First-principles data

Q: What does HSEsol give for a nanosheet of Fe1 Mn1 P2 Te6 in R3, no. 146 (2 ML)?
A: The calculated E_gap is 0.00 eV.

Task: estimate the DFT-PBEsol result for Nb1 Si4 W1 in P-1, no. 2.
Answer: calculated E_gap 0.00 eV

Task: estimate the PBE0@PBE result for SnGe3Se4 in Pm.
Answer: calculated E_gap 1.62 eV

Task: estimate the GLLB-SC result for the Cd1 Hg1 Te3 Zn1(010) surface in Imm2, no. 44 (film 9.0 angstroms in thickness).
Answer: calculated E_gap 1.94 eV

Q: What does DFT-PBEsol give for K2AgSb in Cmcm?
A: The calculated E_gap is 1.12 eV.

Task: estimate the DFT-PBE result for a sheet of Ge4H (with F for the outermost H).
Answer: calculated E_gap 0.24 eV

Task: estimate the HSEsol result for a nanosheet of Bi1 Sb1 Te3 in R3m, no. 160 (1L nanosheet).
Answer: calculated E_gap 1.12 eV

Task: estimate the DFT-PBE result for Co1 Fe4 in I4/mmm, no. 139.
Answer: calculated E_gap 0.00 eV

Q: What does rev-vdW-DF2 give for ordered Hf₀.₅Zr₀.₅N in Pmmn, no. 59?
A: The calculated E_gap is 0.00 eV.

Q: What does HSEsol give for S1 Te1 W1 in R3m, no. 160?
A: The calculated E_gap is 0.91 eV.

Q: What does BLYP give for the (110) surface of FeCo2NiB2 in Fmm2 (3.6 Å film)?
A: The calculated E_gap is 0.00 eV.

Task: estimate the r2SCAN+D3(BJ) result for a nanosheet of ordered GaTe₀.₅Se₀.₅ in P-3m1, no. 164 (1L nanosheet).
Answer: calculated E_gap 1.68 eV
In the lab, GaTe0.5Se0.5 (alloy, monoclinic, C2/m) shows a band gap of 1.8 eV (nanostructure, photoluminescence).

Task: estimate the r2SCAN+D3(BJ) result for CdSnS2 in R3m.
Answer: calculated E_gap 0.65 eV

Task: estimate the DFT (LDA) result for Al2 Ni1 in P-3m1, no. 164.
Answer: calculated E_gap 0.00 eV

Q: What does DFT-PBEsol give for a (001)-cut slab of Co1 Fe2 (parent-cubic {110} orientation, thickness of about 12 Å, with replacement of the outermost iron by molybdenum)?
A: The calculated E_gap is 0.00 eV.

Q: What does revPBE+D3(BJ) give for a nanosheet of Se2 Sn1 Zn1 in R3m, no. 160 (1L nanosheet)?
A: The calculated E_gap is 1.33 eV.

Q: What does DFT-PBEsol give for the O4 Ti1 V1(100) surface in I-4m2, no. 119 (film 3.8 angstroms in thickness)?
A: The calculated E_gap is 0.00 eV.

Task: estimate the DFT-PBE result for Al5 As5 Ga1 P1 in Pm, no. 6.
Answer: calculated E_gap 1.36 eV

Q: What does HSE06@PBE give for C3 Li2 N3 Na1 O3 in Cm, no. 8?
A: The calculated E_gap is 6.04 eV.

Q: What does PBE0@PBE give for wurtzite CdS in P63mc?
A: The calculated E_gap is 2.68 eV.
When it is measured, the band gap is 2.4 eV (295 K).

Task: estimate the PBE+D3(BJ) result for indium monoselenide in R3m, no. 160.
Answer: calculated E_gap 0.32 eV
Experimentally, InSe (R3m) has a band gap of 1.35 eV (at an unstated temperature, from exciton peaks in transmission).

Task: estimate the r2SCAN+SOC result for a nanosheet of Se4 Sn1 Ti1 in P2/m, no. 10 (2 ML).
Answer: calculated E_gap 0.00 eV

Task: estimate the HSE06@PBE result for the Ga1 In1 O3(0001) surface in R-3, no. 148 (film 19.1 angstroms in thickness).
Answer: calculated E_gap 3.07 eV
Experiment gives bulk Ga1 In1 O3 (β-Ga2O3 type, C2/m) a band gap of 3.3 eV (approximate).

Task: estimate the DFT-HSE06 result for a sheet of SnBiSbTe4 in R3m (2 layers).
Answer: calculated E_gap 0.69 eV